Computed values

With DFT-HSE06, we obtain for the (11-20) surface of Cs2TiCl3Br3 (space group R3m) (7.4 Å film) a calculated Eg of 3.13 eV.
Calculations on SiS2-type beryllium dichloride with DFT (LDA) yield a calculated Eg of 6.12 eV.
With optB88-vdW, we obtain for the (110) surface of Be2MnCo (space group Fm-3m) (7.4 Å film) a calculated Eg of 0.00 eV.
Calculations on Al4ZrBaSi2Ge2 (space group P2/m) with RPBE yield a calculated Eg of 0.00 eV.
With DFT (LDA), we obtain for a sheet of ScSbSeTe2 (space group R3m) (2 layers) (remark: doubtful: so small a gap may close between the k-points) a calculated Eg of 0.04 eV.
With DFT-r2SCAN, we obtain for Zr2SiGe (space group Pmn21) a calculated Eg of 0.00 eV.
In experiments on W0.5Mo0.5Se2 (monolayer, P63/mmc), the optical gap is 1.57 eV (monolayer, 300 K, photoluminescence). Calculations on ordered W0.5Mo0.5Se2 (space group C2/m) with HSE06@PBE yield a calculated Eg of 1.23 eV.
Experiment gives bulk CdCl2 (R-3m) a band gap of 6.4 eV (single crystal, near-normal-incidence reflectance). With PBEsol+D3, we obtain for a sheet of CdCl2 (space group R-3m) (2 layers) a calculated Eg of 3.96 eV.